r2SCANh run on CsCuS6 (P-1) finished: volume = 26.2 Å³/atom; vs expt.: volume 25.24 Å³/atom (diffraction)